First-principles data

Compound, Symmetry, System, Method, Atomic volume [Å³/atom], observed
InScCu2O2Te2, "P4mm, no. 99", at a pressure of 10 GPa, MS0, 15.7, -
Au3Cu, "I4/mmm, no. 139", -, r2SCAN+D4, 16.0, Au3Cu (Pm-3m): volume 15.76 Å³/atom (diffraction)
InAl3As2Sb2, "Pm, no. 6", -, PET-OMAD-S (machine-learned potential), 27.1, -
Ga3Al2N4Sb, "R3m, no. 160", -, PBEsol, 13.8, -
HfRuRhGa, "F-43m, no. 216", +3% equibiaxial strain in (001), HSE06, 15.7, -
ScFClI, "R3m, no. 160", -, rVV10, 22.2, -
MgSiO3, "Ibam, no. 72", -, HSE06, 14.0, MgSiO3 (Pbca): volume 10.39 Å³/atom (diffraction)
MgPbP2, "I-42d, no. 122", -, PET-OMAD-S (machine-learned potential), 26.2, -
GdIr2Si2, I4/mmm, -1% biaxial strain in the (001) plane, r2SCAN, 16.3, -
HfRh, Pmma, -, r2SCAN, 17.2, HfRh (Pm-3m): volume 16.80 Å³/atom (diffraction)
InBiS, C2/m, -, r2SCAN+D3(BJ), 30.1, -
Al3InP2AsSb, P1, -, PBEsol, 24.1, -
HgAlSe, "P-6m2, no. 187", -, MACE-MPA-0 (machine-learned potential), 30.7, -
K2PdSe2, "Immm, no. 71", -, HSE06, 27.4, -
Zr2C, "P-3m1, no. 164", -, HSE06, 17.3, -
Hf2TiNi, "P4mm, no. 99", -, r2SCAN, 17.6, -
MgAl2GeN4, I-42m, -, OFR2, 11.1, -
Mg2Rh2P, P4/mbm, -, PET-OMat-S (machine-learned potential), 16.2, -
MoGe, "P213, no. 198", -, MACE-MPA-0 (machine-learned potential), 15.7, -
Sn2S3Se, "Ima2, no. 46", -1% equibiaxial strain in (001), r2SCAN, 24.2, -
Mg3IrAu2, "P4/mmm, no. 123", -, r2SCAN, 16.5, -
In5P2AsSb2, "I-4m2, no. 119", -, r2SCAN+SOC, 29.8, -
Ga2O3, "R-3, no. 148", -, PET-OMAD-S (machine-learned potential), 10.2, "Ga2O3 (C2/m): volume 10.44 Å³/atom (273 K, diffraction)"
Mg3MoP4, "Pmn21, no. 31", -1% axial strain in the [100] direction, HSE06, 23.5, -